LiCuO [I4/mmm] by HSE -> calculated smallest direct gap 3.06 eV, crystallographic density D_x 4.19 g/cc, signed distance to the hull of all other phases (positive above) -17 meV/atom
vacancy-ordered double perovskite Cs2SnCl6 by HSE -> calculated smallest direct gap 3.94 eV; vs experiment: optical gap = 4.53 eV (powder, diffuse reflectance)
Li4Mn2CuAs3 [P63/mmc] by HSE -> calculated smallest direct gap 1.49 eV
RbTaO2Cl2 [P4/mmm] by HSE -> calculated smallest direct gap 4.39 eV
Ca3GeBr2 [Immm] by HSE -> calculated smallest direct gap 0.77 eV
CsBaI3 [P4/nmm] by HSE -> calculated smallest direct gap 4.47 eV
AgMgF3 [R-3c] by HSE -> calculated smallest direct gap 4.70 eV
LiBaH3 [Pm-3m] by r²SCAN -> calculated smallest direct gap 3.17 eV
K3(N3)2Cl [P4/mmm] by HSE -> calculated smallest direct gap 5.19 eV
Ge3Se2Br2 [Cm] by HSE -> calculated smallest direct gap 1.23 eV
As3O3Br3 [P31m] by HSE -> calculated smallest direct gap 3.77 eV
CsTa2HO5 [I4_1md] by HSE -> calculated smallest direct gap 4.73 eV, calculated band gap including spin-orbit coupling 4.38 eV
SrCaTi2O6 [Cmcm] by HSE -> calculated smallest direct gap 3.62 eV
Zn2SbI [Pna2_1] by HSE -> calculated smallest direct gap 2.03 eV
Y2Br2Cl [C2/m] by HSE06+D3 -> calculated smallest direct gap 1.33 eV, crystallographic density D_x 4.65 g/cc, signed distance to the hull of all other phases (positive above) -5 meV/atom
SbOI [P4/nmm] by vdW-DF3-opt2 -> calculated smallest direct gap 1.48 eV
BiGaO4 [Cmmm] by HSE -> calculated smallest direct gap 0.84 eV
BiNbO4 [I4_1/amd] by HSE -> calculated smallest direct gap 4.39 eV; vs experiment: BiNbO4 (P-1): optical gap = 3.36 eV (at an unstated temperature, by diffuse reflectance, on a polycrystal)
Al(NH3)2Br3 [C2/m] by HSE06+D3 -> calculated smallest direct gap 5.31 eV, crystallographic density D_x 3.04 g/cc, signed distance to the hull of all other phases (positive above) 17 meV/atom
monoclinic BaCO3 by r²SCAN -> calculated smallest direct gap 5.15 eV
chalcopyrite AgFeSe2 by HSE -> calculated smallest direct gap 1.82 eV, crystallographic density D_x 5.42 g/cc
TlBiS2 [P6_3/mmc] by HSE -> calculated smallest direct gap 1.00 eV; vs experiment: TlBiS2 (R-3m): band gap = 0.4 eV
BaHf(BO3)2 [R-3] by HSE -> calculated smallest direct gap 6.59 eV
PbFCl-type SrBrF by HSE -> calculated smallest direct gap 6.46 eV